DFT results

Ti6Mn3TlIn2 (space group No. 65) by HSE => calculated bandgap 0.00 eV
ordered Sn0.5Ge0.5 (space group No. 186), +0.5% uniaxial strain along [0001] by HSE => calculated bandgap 0.00 eV
Ti2LiSn (space group Cmmm) by HSE => calculated bandgap 0.00 eV
GaBP2 (space group R3m), +1.5% biaxial strain in the (10-10) plane by HSE => calculated bandgap 1.01 eV
Co2ZrGe2 (space group No. 139) by HSE03 => calculated bandgap 0.00 eV
YLaAl2Si2 (space group No. 164) by HSE => calculated bandgap 0.00 eV
B7NP6 (space group I-4m2) by r2SCAN+D3(BJ) => calculated bandgap 0.76 eV
YNiAuZn (space group No. 160), +2.25% biaxial strain in the (0001) plane, other dimensions held by HSE => calculated bandgap 0.00 eV
Rh (space group No. 194), -1% biaxial strain in the (0001) plane by GGA-PBEsol => calculated bandgap 0.00 eV; vs experiment: unstrained Rh (Fm-3m): band gap = 0 eV (a metal, no gap)
YRhPdIn (space group No. 216) by DFT-LDA => calculated bandgap 0.00 eV
CdBi3N (space group No. 221) by LDA (VWN) => calculated bandgap 0.00 eV
ordered MgS0.5Te0.5 (space group No. 122), at 1 GPa by vdW-DF-C09 => calculated bandgap 2.59 eV
TiAs2O6Cl2 (space group P-3) by SCAN0 => calculated bandgap 5.61 eV
CaO2 (space group No. 71), at 2.5 GPa by GGA-PBEsol => calculated bandgap 1.92 eV
SrPb5Te6 (space group No. 12), +4.5% biaxial strain in the (010) plane by MS-B86bl => calculated bandgap 1.06 eV
chalcopyrite CuGaSe2, -0.5% biaxial strain in the (100) plane by WC (remark: doubtful: the gap is so narrow that the bands may be crossed or inverted) => calculated bandgap 0.05 eV; vs experiment: unstrained CuGaSe2 (chalcopyrite, I-42d): band gap = 1.68 eV
CsRbTlInO4 (space group No. 10) by WC => calculated bandgap 1.21 eV
Pd5CdP (space group P4/mmm), on the lattice of Pd5GaP by HSE => calculated bandgap 0.00 eV
BaPt2In2 (space group No. 139) by DFT-LDA => calculated bandgap 0.00 eV
Ga2AlB3N2As4 (space group No. 8) by PBEsol+D3(BJ) => calculated bandgap 0.00 eV
LuFBr2 (space group Immm) by M06-SX => calculated bandgap 5.35 eV
ordered Mg0.5Zn0.5O (space group No. 115), -4.5% biaxial strain in the (001) plane by MS2 => calculated bandgap 1.72 eV; vs experiment: Mg0.5Zn0.5O (alloy): band gap = 4.5 eV (film)
Na2GeMoN4 (space group No. 82) by DFT-LDA => calculated bandgap 1.79 eV
LiCaCoH6 (space group No. 216), -1% biaxial strain in the (110) plane by mBJ => calculated bandgap 3.47 eV